Calculated properties

Within rVV10, HfNbPtS6 in P3m1 (remark: without LO-TO splitting) is found to have a maximum zone-center phonon frequency (no LO-TO splitting) of 351 cm⁻¹. Within PET-OMat-S (machine-learned potential), Ir₃PtGa₄ in No. 123 (remark: without LO-TO splitting) is found to have a maximum zone-center phonon frequency (no LO-TO splitting) of 246 cm⁻¹. LuCu₄In in No. 216 (under biaxial strain of +3.6% in the (001) plane) was studied in PBEsol (remark: without LO-TO splitting), where its maximum zone-center phonon frequency (no LO-TO splitting) equals 267 cm⁻¹. Within PET-OMAD-S (machine-learned potential), TiRh₂ in No. 65 (under biaxial strain of +1% in the (001) plane) (remark: without LO-TO splitting) is found to have a maximum zone-center phonon frequency (no LO-TO splitting) of 272 cm⁻¹. Within EAM (force field), CoCu in No. 221 (remark: without LO-TO splitting) is found to have a maximum zone-center phonon frequency (no LO-TO splitting) of 260 cm⁻¹. In₂BSb₃ in No. 119 was studied in PET-OMAD-S (machine-learned potential) (remark: without LO-TO splitting), where its maximum zone-center phonon frequency (no LO-TO splitting) equals 465 cm⁻¹. Within PBEsol, CdBi₂HfO₆ in No. 146 (remark: without LO-TO splitting) is found to have a maximum zone-center phonon frequency (no LO-TO splitting) of 639 cm⁻¹. KNa₂POS₃ in No. 8 (pressurized to 1.5 GPa) was studied in r2SCAN (remark: without LO-TO splitting), where its maximum zone-center phonon frequency (no LO-TO splitting) equals 1026 cm⁻¹. InN in F-43m (-0.8% biaxial strain in the (001) plane) was studied in vdW-DF2 (remark: without LO-TO splitting), where its maximum zone-center phonon frequency (no LO-TO splitting) equals 415 cm⁻¹. When InN (F-43m) is measured, the highest zone-centre phonon is 457 cm⁻¹ (film, Raman scattering). Within HSE06, CaAg₄Sb₂ in No. 166 (remark: without LO-TO splitting) is found to have a maximum zone-center phonon frequency (no LO-TO splitting) of 168 cm⁻¹. NaLiIn₂Te₄ in No. 82 was studied in PBEsol (remark: without LO-TO splitting), where its maximum zone-center phonon frequency (no LO-TO splitting) equals 276 cm⁻¹. Si₄GeSn₃ in No. 3 (uniaxial strain ε = -1.2% along [001]) was studied in r2SCAN (remark: without LO-TO splitting), where its maximum zone-center phonon frequency (no LO-TO splitting) equals 423 cm⁻¹. In₂NP in No. 156 (under biaxial strain of -0.75% in the (0001) plane) was studied in SevenNet-0+D3(BJ) (machine-learned potential) (remark: without LO-TO splitting), where its maximum zone-center phonon frequency (no LO-TO splitting) equals 476 cm⁻¹. ScNi₄Cu in No. 216 (pressurized to 2 GPa) was studied in r2SCAN (remark: without LO-TO splitting), where its maximum zone-center phonon frequency (no LO-TO splitting) equals 404 cm⁻¹. ZrTiSnS₆ in No. 156 (uniaxial strain ε = +2% along [112̄0]) was studied in PET-OMAD-S+D3(BJ) (machine-learned potential) (remark: without LO-TO splitting), where its maximum zone-center phonon frequency (no LO-TO splitting) equals 367 cm⁻¹. Within PET-OMAD-S (machine-learned potential), Cs₂MgCdAs₂ in No. 115 (remark: without LO-TO splitting) is found to have a maximum zone-center phonon frequency (no LO-TO splitting) of 246 cm⁻¹. MnCo₂Sn₃ in No. 65 was studied in SevenNet-l3i5 (machine-learned potential) (remark: without LO-TO splitting), where its maximum zone-center phonon frequency (no LO-TO splitting) equals 212 cm⁻¹. Ag₂In₃Al₃ in No. 155 was studied in PET-OMAD-S (machine-learned potential) (remark: without LO-TO splitting), where its maximum zone-center phonon frequency (no LO-TO splitting) equals 312 cm⁻¹. Cu₅Ge in No. 65 (using the Cu₅Si cell parameters) was studied in SevenNet-0 (machine-learned potential) (remark: without LO-TO splitting), where its maximum zone-center phonon frequency (no LO-TO splitting) equals 227 cm⁻¹. Ba₂LuSbO₆ in No. 225 was studied in PBEsol (remark: without LO-TO splitting), where its maximum zone-center phonon frequency (no LO-TO splitting) equals 746 cm⁻¹. MnFe₂Ga in No. 225 (using the MnFe₂Si cell parameters) was studied in r2SCAN (remark: doubtful; without LO-TO splitting), where its maximum zone-center phonon frequency (no LO-TO splitting) equals 346 cm⁻¹. Within PET-OMAD-S (machine-learned potential), PtAg₃ in No. 221 (uniaxial strain ∥ [111]: +3%, transverse dimensions constant) (remark: without LO-TO splitting) is found to have a maximum zone-center phonon frequency (no LO-TO splitting) of 176 cm⁻¹. Hg4ZnSe2Te3 in R3m was studied in SG4 (remark: without LO-TO splitting), where its maximum zone-center phonon frequency (no LO-TO splitting) equals 176 cm⁻¹. BAl₃P₃As in No. 6 was studied in GFN1-xTB (tight binding) (remark: without LO-TO splitting), where its maximum zone-center phonon frequency (no LO-TO splitting) equals 546 cm⁻¹. Within PBEsol, BAl₄N₂As₃ in No. 119 (remark: without LO-TO splitting) is found to have a maximum zone-center phonon frequency (no LO-TO splitting) of 618 cm⁻¹. Within PET-OMAD-S (machine-learned potential), Cd₂MgSeTe₂ in No. 5 (remark: without LO-TO splitting) is found to have a maximum zone-center phonon frequency (no LO-TO splitting) of 275 cm⁻¹. Ge₂O₃ in No. 148 was studied in r2SCAN+rVV10 (remark: without LO-TO splitting), where its maximum zone-center phonon frequency (no LO-TO splitting) equals 719 cm⁻¹. ScNb₂Al in No. 123 was studied in HISS (remark: without LO-TO splitting), where its maximum zone-center phonon frequency (no LO-TO splitting) equals 348 cm⁻¹. Ga₂PAs in No. 156 (shear strain of +3.38% between the [112̄0] and [11̄00] directions) was studied in GFN1-xTB (tight binding) (remark: without LO-TO splitting), where its maximum zone-center phonon frequency (no LO-TO splitting) equals 333 cm⁻¹. Mg₂Pt in No. 15 was studied in HISS (remark: without LO-TO splitting), where its maximum zone-center phonon frequency (no LO-TO splitting) equals 375 cm⁻¹. MgZrAuAg in No. 216 was studied in HSE06 (remark: without LO-TO splitting), where its maximum zone-center phonon frequency (no LO-TO splitting) equals 238 cm⁻¹. Co2TaAl3 in Cmmm was studied in PBEsol (remark: without LO-TO splitting), where its maximum zone-center phonon frequency (no LO-TO splitting) equals 400 cm⁻¹.